DFT results

GGA-PBEsol run on Rb2CaBr4 in C2/m, Te substituting for Br (next to 2 Ca), 1 in 20 (remark: doubtful: two programs disagree under PBEsol) finished: maximum site-projected spin moment = 0.579 Bohr magnetons
HISS run on BaNiGa2 in No. 11 finished: density of states N(E) averaged over approximately E_F ± 0.4 eV = 0.449 states/eV per atom
rev-vdW-DF2 run on Sn3Si5C3Ge5 in Pm, neutral C-on-Ge antisite (site 2 of 5), 32-atom cell finished: density of states N(E) averaged over approximately E_F ± 0.4 eV = 0.103 states/eV per atom
HSE run on silicon(IV) oxide in No. 182, Ir dopant on a Si site (Ir_Si), 1 out of 12 finished: theoretical gap between the highest occupied and lowest unoccupied levels = 2.386 eV, M_tot per cell = 1 Bohr magnetons, maximum site-projected spin moment = 0.647 Bohr magnetons
GGA-PBEsol run on Ta2Nb2CN3 in No. 164, O dopant on a N site (O_N) (next to 6 Ta), x_O = 8.33% finished: density of states N(E) averaged over approximately E_F ± 0.4 eV = 0.350 states/eV per atom
GGA-PBEsol run on HfPtNiIn in F-43m, (110) surface, 4.5 Å film finished: density of states N(E) averaged over approximately E_F ± 0.2 eV = 0.810 states/eV per atom
r2SCAN+SOC run on ordered Ca4As2.5P0.5 in No. 82, Si dopant on an As site (Si_As) (site 1 of 2), 1 out of 10 finished: density of states N(E) averaged over approximately E_F ± 0.4 eV = 0.480 states/eV per atom
LAK run on cubic caesium potassium antimonide(110) slab, film thickness 6.0 Å finished: valence band maximum below the vacuum level = 2.21 eV [experiment: CsK2Sb (Fm-3m): ionisation energy 2.1 eV (film)]
r2SCAN-L run on LiCaGaF6(11-20) slab in No. 149, film thickness 10.2 Å (remark: doubtful: it includes the strain energy of another functional's geometry) finished: surface energy σ = 0.76 J m-2
HSE run on Cd3Ga2HfO8 in No. 8, neutral antisite Hf on the Cd sublattice (Hf_Cd) (site 3 of 3), 28 atoms per supercell, pure elements as reference (remark: doubtful) finished: formation energy = -3.99 eV
r²SCAN run on Mg2Cd4SSe5 in No. 6 finished: theoretical largest E_g near the Fermi energy = 1.634 eV, theoretical gap between the highest occupied and lowest unoccupied levels = 1.634 eV
LDA run on BaRhGe3(100) slab in No. 107, film thickness 4.5 Å (remark: doubtful: it includes the strain energy of another functional's geometry) finished: surface energy σ = 1.09 J m-2
GGA-PBEsol run on ordered Sr0.25Ca0.75Ag2 in No. 5 finished: ΔE_f = -0.27 eV atom⁻¹
LDA run on ordered In0.5Al0.25Ga0.25S0.75Se0.25, 2D sheet (remark: doubtful: it includes the strain energy of another functional's geometry) finished: enthalpy of mixing from the two-dimensional end members In2Ga2S3Se and In2Al2S3Se of the same structure type = 0.931 meV/atom
r²SCAN run on K2HZnSbS4 in P-1 finished: lattice constant a = 7.100 Å, lattice parameter b = 7.383 Å, length of lattice vector c = 8.703 Å
SCAN+rVV10 run on cadmium monoxide in No. 186, neutral Cd self-interstitial (Cd_i), supercell size: 32 atoms, chemical potential limit: O-rich (remark: doubtful: it includes the strain energy of another functional's geometry) finished: formation energy = 4.22 eV
HISS run on ordered Hf0.5Ti0.5Zr4In in No. 12 finished: density of states N(E) averaged over approximately E_F ± 0.4 eV = 0.816 states/eV per atom, energy of mixing ΔE_mix (reference states: HfZr4In and TiZr4In, both in space group Cmmm) = 2.951 meV/atom
r2SCAN+D3(BJ) run on Li2SeI6 in R-3 finished: atomic volume = 33.1 Å^3/atom
rev-vdW-DF2 run on CaGe2P2 in No. 12 finished: atomic volume = 20.8 Å^3/atom
HSE run on TlCdCrCl6(11-20) slab in No. 149, film thickness 13.0 Å finished: net spin moment = 0.33 μ_B/atom
r2SCAN+D3(BJ) run on Mg2Al2S2Se3 in No. 164 finished: atomic volume = 21.8 Å^3/atom
r2SCAN+rVV10 run on CoAuCuSn3 in No. 164, Fe dopant on a Cu site (Fe_Cu), 1 out of 6 (remark: doubtful) finished: density of states N(E) averaged over approximately E_F ± 0.4 eV = 0.487 states/eV per atom, near-E_F spin polarization = -3.25 %, M_tot per cell = 2.957 Bohr magnetons, maximum site-projected spin moment = 2.574 Bohr magnetons
r²SCAN run on RhPdCuAl in F-43m, neutral Al-on-Rh antisite, 32-atom cell, from the pure elements finished: formation energy = 0.98 eV
PET-MAD-S 1.6 (machine-learned potential) run on CaZn2Sb2(10-11) slab in No. 164, film thickness 6.8 Å finished: surface energy σ = 0.41 J m-2
LDA run on RbBeF3 in P212121, (001) surface, 18.8 Å film (remark: doubtful: it includes the strain energy of another functional's geometry) finished: surface energy σ = 0.37 J m-2
MACE-MPA-0 (machine-learned potential) run on SrIrBN in No. 129 finished: ΔE_f = -0.81 eV atom⁻¹
HSE run on Cu2HgBr3I in No. 8, neutral antisite Br on the I sublattice (Br_I), 35 atoms per supercell, pure elements as reference (remark: doubtful: it includes the strain energy of another functional's geometry) finished: formation energy = -0.20 eV
GGA-PBEsol run on PtAu2 in No. 139, Ni dopant on a Pt site (Ni_Pt), 1 out of 9 finished: substitution energy = 0.15 eV
HSE run on Nb2V3Fe in No. 166, Mo dopant on a Fe site (Mo_Fe), 1 out of 4 (remark: doubtful: it includes the strain energy of another functional's geometry) finished: substitution energy = -1.35 eV
r2SCAN+rVV10 run on Y2MnS4 in Cmc21, O substituting for S (site 4 of 4), 1 in 16 (remark: not the ground state; doubtful: it includes the strain energy of another functional's geometry) finished: substitution energy = -1.83 eV
r²SCAN run on Y3Pd2Ga in No. 123, Zr dopant on an Y site (Zr_Y) (8-fold site), 1 out of 12 finished: substitution energy = 0.79 eV
r2SCAN+SOC run on cubic niobium-three-tin, vanadium dopant on a Sn site, 1 out of 8 finished: density of states N(E) averaged over approximately E_F ± 0.4 eV = 1.009 states/eV per atom